Simulation summary

Ga6InSb7 in R3m, No. 160 by PET-OMAD-S (machine-learned potential) => modulus of rigidity (Hill average) 24.28 GPa, modulus of elasticity (Hill average) 62.00 GPa, elastic stiffness coefficient c11 82.89 GPa, elastic stiffness coefficient c12 29.82 GPa, elastic stiffness coefficient c13 25.07 GPa, elastic stiffness coefficient c33 91.30 GPa
InBi in F-43m by PBEsol => modulus of rigidity (Hill average) 14.28 GPa, modulus of elasticity (Hill average) 37.81 GPa, Poisson's ratio ν_H in the Hill approximation 0.323, longitudinal sound velocity v_l (polycrystalline) 2.780 km s⁻¹, v_t (polycrystal) 1.421 km s⁻¹, Debye temperature Θ_D from the average sound velocity 141.0 K; vs experimental value: InBi (P4/nmm): Debye temperature 139.8 K (calorimetric, low-temperature specific heat)
vacancy-ordered double perovskite SnCs2Cl6 by PBE => modulus of rigidity (Hill average) 5.95 GPa, modulus of elasticity (Hill average) 15.20 GPa, elastic stiffness coefficient c11 17.63 GPa, elastic stiffness coefficient c12 8.31 GPa, elastic stiffness coefficient c44 7.00 GPa
fcc Au by EAM (force field) => modulus of rigidity (Hill average) 27.53 GPa, modulus of elasticity (Hill average) 78.29 GPa, elastic stiffness coefficient c11 186.5 GPa, elastic stiffness coefficient c12 157.5 GPa, elastic stiffness coefficient c44 42.20 GPa, Poisson's ratio ν_H in the Hill approximation 0.422; vs experimental value: shear modulus 28.5 GPa (polycrystal, hard drawn), Young's modulus 78.5 GPa (fcc, hard-drawn metal), C11 187 GPa (fcc, single crystal), C12 157 GPa (single crystal, 298 K, adiabatic), C44 42 GPa (cubic, single crystal, 296.5 K), Poisson's ratio 0.42 (fcc, as drawn)
Zn4SSeTe2 in P2/m, No. 10 by MACE-MPA-0 (machine-learned potential) => modulus of rigidity (Hill average) 26.91 GPa, modulus of elasticity (Hill average) 70.40 GPa
rock-salt SnTe by r2SCAN => modulus of rigidity (Hill average) 30.85 GPa, modulus of elasticity (Hill average) 75.10 GPa, elastic stiffness coefficient c11 126.5 GPa, elastic stiffness coefficient c12 3.16 GPa, elastic stiffness coefficient c44 18.64 GPa, Poisson's ratio ν_H in the Hill approximation 0.217; vs experimental value: shear modulus 19.7 GPa (ultrasonic pulse echo), Young's modulus 51.2 GPa (ultrasonic pulse echo), C11 112.5 GPa (298 K), C12 2.1 GPa (cubic, 293 K), C44 11.72 GPa (298 K), Poisson's ratio 0.267 (isotropic average of measured elastic constants)
Mg4GeSiO8 in P3m1, No. 156 by PET-OMat-S (machine-learned potential) => modulus of rigidity (Hill average) 57.31 GPa, modulus of elasticity (Hill average) 146.0 GPa, elastic stiffness coefficient c11 152.0 GPa, elastic stiffness coefficient c12 77.73 GPa, elastic stiffness coefficient c13 55.80 GPa, elastic stiffness coefficient c33 317.0 GPa
rock-salt NbN by PET-MAD-S 1.6 (machine-learned potential) => modulus of rigidity (Hill average) 74.48 GPa, modulus of elasticity (Hill average) 203.3 GPa, elastic stiffness coefficient c11 557.9 GPa, elastic stiffness coefficient c12 96.30 GPa, elastic stiffness coefficient c44 26.36 GPa, Poisson's ratio ν_H in the Hill approximation 0.365; vs experimental value: shear modulus 165 GPa (Voigt average of elastic constants measured by neutron scattering), Young's modulus 360 GPa (cubic, 298 K), C11 608 GPa (295 K, neutron scattering), C12 134 GPa (295 K, neutron scattering), C44 117 GPa (295 K, neutron scattering), Poisson's ratio 0.26 (sound velocity)
AlGaIn2P4 in Pmm2, No. 25 by PET-MAD-S 1.6+D3(BJ) (machine-learned potential) => modulus of rigidity (Hill average) 38.23 GPa, modulus of elasticity (Hill average) 97.88 GPa, Poisson's ratio ν_H in the Hill approximation 0.280, empirically predicted hardness H_V 5.773 GPa, longitudinal sound velocity v_l (polycrystalline) 5.500 km s⁻¹, v_t (polycrystal) 3.040 km s⁻¹
NbVK2O6 in P4/mmm, No. 123 by PET-OMat-S (machine-learned potential) => modulus of rigidity (Hill average) 113.3 GPa, modulus of elasticity (Hill average) 276.8 GPa, elastic stiffness coefficient c11 349.4 GPa, elastic stiffness coefficient c12 69.43 GPa, elastic stiffness coefficient c13 74.12 GPa, elastic stiffness coefficient c33 357.2 GPa
Al2ScTiO6 in R3, No. 146 by SevenNet-0 (machine-learned potential) => modulus of rigidity (Hill average) 80.60 GPa, modulus of elasticity (Hill average) 211.1 GPa, elastic stiffness coefficient c11 326.5 GPa, elastic stiffness coefficient c12 167.5 GPa, elastic stiffness coefficient c13 115.8 GPa, elastic stiffness coefficient c33 247.0 GPa
TaScCl8 in P2, No. 3 by PET-OMat-S+D3(BJ) (machine-learned potential) => modulus of rigidity (Hill average) 6.41 GPa, modulus of elasticity (Hill average) 16.37 GPa, Poisson's ratio ν_H in the Hill approximation 0.278